Calculated properties

Formula	Space group	Case	measured	Theory	Remark	Result
Ru3Si	P4/mmm	interstitial hydrogen atom	-	r2SCAN meta-GGA	in a cell of 16 atoms	H binding energy (one added atom) -0.14 eV; excess volume of the cell with one added H atom over the pristine cell 2.3 Å^3
Ca4AlSi3	Imm2	-	-	r2SCAN meta-GGA	-	mean formation energy of a set of vacancies 1.56 eV
(203)-oriented MgZr2N3 surface	Pnma	-	-	r2SCAN meta-GGA	-	electron work function 2.24 eV
BiAsO4	I4_1/amd	-	-	r2SCAN meta-GGA	-	net spin moment 0.00 μ_B/atom
Rh3Si	Pnma	no spin	-	r2SCAN meta-GGA	-	ΔHf -0.53 eV/atom
AlHf2TaN4	P63mc	-	-	r2SCAN meta-GGA	-	modulus of rigidity 143 GPa; elastic modulus (E) 360 GPa
(100)-oriented CsCoSiO4 surface	Pna2_1	on: anion	-	r²SCAN+U	-	H adsorption energy at an anion site -1.50 eV
rocksalt LaSb	Fm-3m	-	formation enthalpy -261.1 kJ/mol, or -1.353 eV/atom (300 K, direct-reaction isoperibol calorimetry)	r²SCAN+D4	-	ΔHf -1.53 eV/atom
Mg2Pt7Au	P4/mmm	-	-	r2SCAN meta-GGA	-	ρ 17.36 g/cc; formation energy with respect to competing phases 22 meV/atom; E_coh per atom 5.15 eV/atom; density of states at the Fermi level 0.85 per eV per atom
CsPd6Te2	P4/mmm	-	-	r2SCAN meta-GGA	-	modulus of rigidity 19 GPa; elastic modulus (E) 50 GPa
InSbS4	P2/m	-	-	r²SCAN+rVV10	-	net spin moment 0.00 μ_B/atom
Ca2Ta4C5	P-3m1	-	-	r2SCAN meta-GGA	-	ΔHf -0.46 eV/atom
RbAsSe2	P2_1/c	-	-	HSE06 hybrid DFT	-	theoretical band-gap energy 2.25 eV
SrO2	I4/mmm	-	-	r²SCAN0	-	optical permittivity ε_opt 2.90; frequency of the lowest-lying optic mode at the zone centre 141 cm⁻¹; top of the phonon spectrum at Γ with the LO–TO correction applied 1001 cm⁻¹
W10Hg3Si16	I4/mmm	-	-	HSE06 hybrid DFT	-	theoretical band-gap energy 0.00 eV
(11-20)-oriented SrLaPTe surface	R3m	-	-	the study of adsorption in HSE06+D4 (starting from r²SCAN's structures)	at this coverage	H* adsorption energy ΔE_ads (hybrid DFT, HSE06+D4) 0.29 eV
Zr17N18	R-3m	-	-	r2SCAN meta-GGA	-	average volume per atom 12.2 Å³ per atom
Sb2F3	R3	-	-	r²SCAN+rVV10	-	ΔHf -1.75 eV/atom
Na3Ba2Ir6B6	I4/mmm	-	-	r²SCAN+rVV10	-	bulk elastic modulus 52 GPa
MgGeP2	P4_12_12	-	-	r2SCAN meta-GGA	-	bulk elastic modulus 64 GPa
ordered Ge0.125Si0.875	R-3m	-	-	HSE06 hybrid DFT	-	theoretical minimum direct band gap 1.75 eV; theoretical electronic band gap Eg with SOC included 0.76 eV; ρ 2.73 g/cc; formation energy with respect to competing phases 8 meV/atom
NH4Cd2ClF4	Pnma	-	-	r²SCAN+rVV10	-	bulk elastic modulus 51 GPa
Sc3RuBr4	Pnma	-	-	r2SCAN meta-GGA	-	average volume per atom 26.8 Å³ per atom
Nb8W7Si3B6	I4/mcm	-	-	r2SCAN meta-GGA	-	theoretical band-gap energy 0.00 eV
LaGdBi14Te16Se16	P1	-	-	r²SCAN+rVV10	-	ΔHf -0.45 eV/atom
Y8BiMn7O24	P-1	-	-	r²SCAN+U	-	ΔHf -2.94 eV/atom
NaCl-type ThN	-	no spin	ThN (Fm-3m): density 11.9 g/cm³, cohesive energy 1426 kJ/mol (heats of formation)	r2SCAN meta-GGA	-	ρ 11.83 g/cc; E_coh per atom 7.09 eV/atom; density of states at the Fermi level 0.51 per eV per atom
CrSi2	I4/mmm	-	CrSi2 (P6222): shear modulus 153.3 GPa (single crystal), Young's modulus 347 GPa	r2SCAN meta-GGA	-	modulus of rigidity 191 GPa; elastic modulus (E) 442 GPa
Li5W3O11(OH)	P-1	-	-	r2SCAN meta-GGA	-	ρ 4.60 g/cc; formation energy with respect to competing phases 35 meV/atom; E_coh per atom 5.53 eV/atom
SrTh3Al8	Pmmn	-	-	r2SCAN meta-GGA	-	ρ 5.72 g/cc; formation energy with respect to competing phases 24 meV/atom; E_coh per atom 4.46 eV/atom; density of states at the Fermi level 0.32 per eV per atom
(100)-oriented orthorhombic LaRhO3 surface	-	-	-	r2SCAN meta-GGA	-	IP 4.32 eV
SiB4CP4	Cm	-	-	r²SCAN+rVV10	-	average volume per atom 11.4 Å³ per atom